SevenNet-l3i5 (machine-learned potential) run on rhombohedral MgSnAs2 (R3m) finished: shear modulus (Hill average) = 13.38 GPa, Young's modulus (Hill average) = 36.36 GPa, elastic constant C11 = 66.37 GPa, elastic constant C12 = 38.39 GPa, elastic constant C13 = 28.02 GPa, elastic constant C33 = 64.30 GPa
r²SCAN run on diamond cubic Si (Fd-3m) finished: volume = 20.2 Å³ per atom [experimental value: volume = 20.02 Å³/atom (diffraction)]
r²SCAN run on orthorhombic GaAl2Sb3(010) surface (Imm2), 19.6 Å thick film finished: surface energy = 0.68 J/m²
vdW-DF run on CdAl2SnSb4 (Cm), (010) surface, 4.5 Å film finished: ionization potential = 4.86 eV
PBEsol run on MnP-type NiSi (Pnma), (100) surface, 10.1 Å film (remark: doubtful: it includes the strain energy of another functional's geometry) finished: surface energy = 2.41 J/m²
PBEsol run on CrMo3C2N2 (P-6m2), neutral C vacancy, 32-atom cell, from the pure elements finished: defect formation energy = 1.67 eV
PET-OMat-S (machine-learned potential) run on Rb4MoSeS3 (R3m) finished: shear modulus (Hill average) = 6.83 GPa, Young's modulus (Hill average) = 17.47 GPa, highest zone-centre vibration of the computed cell = 352.4 cm⁻¹, energy of mixing from Rb4MoS4 and Rb4MoSe4 in the P-43m structure = 0.450 meV/atom, Poisson's ratio (Hill average) = 0.280, longitudinal speed of sound in a polycrystal = 2.645 km/s
PBEsol run on rhombohedral ScInAl2O6 (R3) finished: volume = 10.4 Å³ per atom
LDA run on CuI (P4/nmm), sheet, 2 layers finished: electron affinity = 2.63 eV [experimental value: CuI (F-43m): electron affinity = 3 eV]
r²SCAN run on orthorhombic In3AlNP3 (Amm2) finished: calculated band gap = 0.00 eV
HSE06@PBE run on monoclinic ZrO2(010) surface (P2_1/c), 7.8 Å thick film finished: calculated smallest direct gap = 3.528 eV [experimental value: bulk ZrO2 (monoclinic, P21/c): smallest direct gap = 5.3 eV (electron energy loss spectroscopy)]
SevenNet-l3i5 (machine-learned potential) run on K (Im-3m), (111) surface, 12.0 Å film finished: surface energy = 0.00 J/m² [experimental value: K (Im-3m): mean surface energy = 0.12 J/m²]
PBEsol run on HfSe2, neutral V_Hf defect in a sheet, with +1% equibiaxial in-plane strain applied to a 36-atom cell finished: height between the outermost atoms = 3.148 Å, mean outward shift of the defect site's first shell of neighbours = -0.006 Å, largest shift of a host atom = 0.093 Å
PBE+D3(BJ) run on rhombohedral Ga3P3H2 (R3m), nanosheet, 1 monolayer (remark: doubtful) finished: ionization potential = 3.57 eV
MACE-MPA-0 (machine-learned potential) run on ZnSc2O4 (R3m) finished: energy of formation = -3.03 eV per atom
PBEsol run on zinc-blende CdSe (F-43m), (110) surface, 6.6 Å film finished: electron affinity = 4.28 eV [experimental value: CdSe (P63mc): electron affinity = 4.95 eV (approximate value)]